DFT results

Within r2SCAN+rVV10, Ba2Al (I4/mmm) is found to have a computed E_gap of 0.00 eV.
Within r2SCAN+rVV10, C10H8CdN2O4S (P-421m, No. 113) is found to have a computed E_gap of 2.22 eV.
alpha-GeTe (R3m) was studied in r2SCAN+rVV10, where its computed E_gap equals 0.51 eV. When it is measured, the band gap is 0.6 eV (distorted rock salt).
A substitutionally disordered alloy of AgGa0.5Al0.5O2 (R-3m, No. 166) was studied in HSE, where its computed E_gap equals 2.43 eV.
A random alloy of Bi12Ge0.667Sn0.333O20 (I23) was studied in HSE, where its computed E_gap equals 3.58 eV.
Within HSE, a substitutionally disordered alloy of CuSc0.633Ga0.367O2 (R-3m, No. 166) is found to have a computed E_gap of 3.25 eV.
Within HSE, a random alloy of Cu2ZnSi0.75Ge0.25S4 (Pmn21) is found to have a computed E_gap of 2.31 eV.
A substitutionally disordered alloy of GdTi0.5Ga0.5O3 (Pnma, No. 62) was studied in HSE, where its computed E_gap equals 2.33 eV.
Within HSE, a substitutionally disordered alloy of Al3.5B0.5C3 (R-3m, No. 166) is found to have a computed E_gap of 2.16 eV.
Within HSE, a substitutionally disordered alloy of V0.75Cr0.25O2 (Pmma, No. 51) is found to have a computed E_gap of 1.57 eV.
Within HSE, a random alloy of Ti3.667V1.333Te4 (I4/m) is found to have a computed E_gap of 0.77 eV.
Within HSE, a random alloy of Sb1.5Rh0.5Se3 (Pnma) (remark: The cell didn't keep the structure that is given, since its atoms moved up to 1.2 Å from their sites, so its values are those of a distorted form) is found to have a computed E_gap of 0.47 eV.
A substitutionally disordered alloy of As2S0.312Se2.688 (P21/c, No. 14) was studied in HSE, where its computed E_gap equals 2.05 eV.
SrLa3Cr4O12 (Cm, No. 8) was studied in r²SCAN, where its computed E_gap equals 0.00 eV.
A substitutionally disordered alloy of NiMgV2O7 (P21/c, No. 14) was studied in HSE, where its computed E_gap equals 4.12 eV.
Within r2SCAN+rVV10, NbTeSeI2 (C2/m, No. 12) is found to have a computed E_gap of 0.68 eV.